DFT results

Fe₃MnPtNi [#99] / DFT (PBEsol) (remark: doubtful) / volume: 11.6 A^3/atom
rock-salt titanium mononitride / r2SCAN meta-GGA / volume: 9.5 A^3/atom [observed: volume 9.49 Å³/atom (diffraction)]
K₂SbNbO₆ [#123], -1.6% isotropic strain within the (001) plane / PET-OMAD-S (machine-learned potential) / volume: 12.3 A^3/atom
Ba₂SrZrTi₂O₉ [#65] / DFT (PBE) / electron effective mass: 0.65 m0